Calculated properties

compound, space group, case, theory, calculated band-gap energy [eV], lab value
rhombohedral Li17Sr2, R-3m, -, DFT-PBEsol, 0.0, -
trigonal NaUVO6, P3, -, DFT-HSE06, 3.1, -
BPO4, P1, start: r²SCAN, GW (G0W0@r2SCAN), 11.0, -
MgS, P63/mmc, -, DFT-r2SCAN, 3.6, -
monoclinic Li3Cu3V2O8, Pm, -, DD-r2SCANH with spin-orbit coupling, 2.5, -
gamma-MnO2, C2/m, -, r2SCAN+U, 1.2, MnO2 (P42/mnm): band gap 0.26 eV (powder)
K2TlScF6, F-43m, -, DD-r2SCANH with spin-orbit coupling, 8.8, -
rhombohedral KN3, R-3m, -, DFT-HSE06, 5.5, -
monoclinic Na2Ca2ThO5, C2/m, -, DFT-HSE06, 5.5, -
triclinic Ca2Co3O8, P-1, -, r2SCAN+U+rVV10, 1.5, -
CrVO4-III, -, -, DFT-HSE06, 3.7, "optical gap 2.62 eV (from a Tauc plot for direct transitions, at room temperature, by optical absorption, on a pressed polycrystalline pellet)"
monoclinic Ru3As4Te2, P2_1/c, -, DFT-HSE06, 1.5, -
tetragonal YFeC, P4/mmm, -, DFT-r2SCAN, 0.0, -
trigonal HgCdS2, P3m1, -, DFT-HSE06, 1.1, -
LiZrIrSn, F-43m, -, DFT-HSE06, 2.2, -
orthorhombic BaNb2O6, Pbam, -, DFT-HSE06, 4.1, "BaNb2O6 (C2221): band gap 3.77 eV (powder, diffuse reflectance)"
monoclinic MgBe2H6, C2, -, DFT-r2SCAN, 5.6, -
Cs2P3, Fmmm, -, r2SCAN+rVV10, 1.0, -
Cs2BaP2O7, C2, -, DFT-HSE06, 6.5, -
hexagonal Zr3N4, P6_3/m, -, DFT-PBE, 1.4, "Zr3N4 (cubic (c-Zr3N4), I-43d): band gap 1.6 eV"
Cs2PoI6, Fm-3m, -, HSE06 with spin-orbit coupling, 1.5, -
orthorhombic Co4InAs3, Imm2, -, DFT-r2SCAN, 0.0, -
monoclinic CrB2O3F2, Cm, -, DFT-HSE06, 4.5, -
orthorhombic CsNi2AuSe4, Cmmm, -, DFT-HSE06, 1.1, -
hexagonal MnZrF6, P6_3/mmc, -, r2SCAN+U, 4.3, -
cubic AgSbSe2, Fd-3m, -, DFT-HSE06, 0.5, AgSbSe2 (Fm-3m): band gap 0.58 eV (298 K)
monoclinic BaBiO(BO3), C2/m, -, DFT-HSE06, 3.8, -
rhombohedral Na3Lu5Au2O10, R-3m, -, DFT-HSE06, 3.7, -
KTaS3, P21/m, -, DFT-HSE06, 1.3, -
ilmenite-type TlSbO3, -, -, G0W0 with spin-orbit coupling, 4.1, -
Ba2LaSbO6, R-3, -, DFT-r2SCAN, 4.9, -
cubic KBF4, F-43m, -, DFT-HSE06, 8.9, -